Calculated properties

Within DFT (r2SCAN), Zr2IrZn (space group P21/m, #11) is found to have an elastic shear modulus of 54.0 GPa, a Young's modulus (Y) of 143 GPa, a Poisson's ratio (μ) of 0.32, a mass density of 9.75 g/cm^3, a bulk modulus of 133 GPa and an AU of 1.1.
Mg3Pd4Bi (space group R-3m) was studied in DFT (r2SCAN), where its elastic shear modulus equals 31.5 GPa, its Young's modulus (Y) equals 85.8 GPa, its Poisson's ratio (μ) equals 0.36, its mass density equals 8.62 g/cm^3, its bulk modulus equals 102 GPa and its AU equals 1.8.
C12H10Br4 (space group P-1, #2) was studied in r²SCAN+rVV10, where its elastic shear modulus equals 6.0 GPa, its Young's modulus (Y) equals 15.4 GPa, its Poisson's ratio (μ) equals 0.28, its mass density equals 2.49 g/cm^3, its bulk modulus equals 11.4 GPa and its AU equals 0.72.
Within DFT (r2SCAN), Ba2Ga3Al4Si (space group P-4m2, #115) is found to have an elastic shear modulus of 40.3 GPa, a Young's modulus (Y) of 97.9 GPa, a Poisson's ratio (μ) of 0.21, a mass density of 4.58 g/cm^3, a bulk modulus of 57.2 GPa and an AU of 0.40.
Cs2Cu2TiS4 (space group P42/mcm, #132) was studied in r²SCAN+rVV10, where its elastic shear modulus equals 24.9 GPa, its Young's modulus (Y) equals 61.7 GPa, its Poisson's ratio (μ) equals 0.24, its mass density equals 4.35 g/cm^3, its bulk modulus equals 39.4 GPa and its AU equals 0.17.
Ba3MnNb2O9 (space group P-3m1) was studied in r²SCAN+U, where its elastic shear modulus equals 77.4 GPa, its Young's modulus (Y) equals 197 GPa, its Poisson's ratio (μ) equals 0.27, its mass density equals 6.27 g/cm^3, its bulk modulus equals 143 GPa and its AU equals 0.09. When Ba3MnNb2O9 (P-3m1) is measured, the density is 6.337 g/cm³ (perovskite, theoretical density from lattice constants).
Within DFT (r2SCAN), YRu2RhB2 (space group Cmmm, #65) is found to have an elastic shear modulus of 119 GPa, a Young's modulus (Y) of 304 GPa, a Poisson's ratio (μ) of 0.28, a mass density of 8.81 g/cm^3, a bulk modulus of 232 GPa and an AU of 0.09.
Mg2SiO4 (space group Cmc21) was studied in DFT (r2SCAN), where its elastic shear modulus equals 103 GPa, its Young's modulus (Y) equals 261 GPa, its Poisson's ratio (μ) equals 0.27, its mass density equals 3.85 g/cm^3, its bulk modulus equals 190 GPa and its AU equals 1.7. As measured, Mg2SiO4 (Pnma) has a shear modulus of 81.6 GPa (300 K, isotropic average) and a Young's modulus of 198 GPa (296 K, from the bulk modulus and Poisson's ratio measured by Chung). As measured, Mg2SiO4 (forsterite, Pnma) has a Poisson's ratio of 0.242 and a bulk modulus of 129.5 GPa. As measured, Mg2SiO4 (orthorhombic, Pnma) has a density of 3.21 g/cm³ (298 K).
Within DFT (r2SCAN), Y2Sc2Si2O (space group I4/mmm, #139) is found to have an elastic shear modulus of 66.5 GPa, a Young's modulus (Y) of 163 GPa, a Poisson's ratio (μ) of 0.23, a mass density of 4.12 g/cm^3, a bulk modulus of 98.6 GPa and an AU of 0.19.
Within DFT (r2SCAN), Nb3V8Au (space group P3m1, #156) is found to have an elastic shear modulus of 65.6 GPa, a Young's modulus (Y) of 175 GPa, a Poisson's ratio (μ) of 0.34, a mass density of 8.18 g/cm^3, a bulk modulus of 178 GPa and an AU of 0.06.
HfPd6Ga (space group P4/mmm, #123) was studied in DFT (r2SCAN), where its elastic shear modulus equals 68.6 GPa, its Young's modulus (Y) equals 183 GPa, its Poisson's ratio (μ) equals 0.33, its mass density equals 12.1 g/cm^3, its bulk modulus equals 183 GPa and its AU equals 0.81.
Ga2TeSe2 (space group I41md, #109) was studied in r²SCAN+rVV10, where its elastic shear modulus equals 19.9 GPa, its Young's modulus (Y) equals 48.3 GPa, its Poisson's ratio (μ) equals 0.21, its mass density equals 4.99 g/cm^3, its bulk modulus equals 27.8 GPa and its AU equals 0.26.
Cr5Se8 (space group C2/m, #12) was studied in DFT (r2SCAN), where its elastic shear modulus equals 34.0 GPa, its Young's modulus (Y) equals 85.2 GPa, its Poisson's ratio (μ) equals 0.25, its mass density equals 5.56 g/cm^3, its bulk modulus equals 56.3 GPa and its AU equals 0.28.
CuPt-ordered In0.5Ga0.5P was studied in DFT (r2SCAN), where its elastic shear modulus equals 42.8 GPa, its Young's modulus (Y) equals 108 GPa, its Poisson's ratio (μ) equals 0.26, its mass density equals 4.45 g/cm^3, its bulk modulus equals 75.4 GPa and its AU equals 0.51.
AgCuS6 (space group C2/m) was studied in r²SCAN+rVV10, where its elastic shear modulus equals 12.1 GPa, its Young's modulus (Y) equals 31.3 GPa, its Poisson's ratio (μ) equals 0.29, its mass density equals 3.61 g/cm^3, its bulk modulus equals 23.1 GPa and its AU equals 3.3.
Ba2SnO2Se2 (space group I4/mmm) was studied in DFT (r2SCAN), where its elastic shear modulus equals 30.5 GPa, its Young's modulus (Y) equals 77.2 GPa, its Poisson's ratio (μ) equals 0.27, its mass density equals 6.13 g/cm^3, its bulk modulus equals 51.3 GPa and its AU equals 2.7.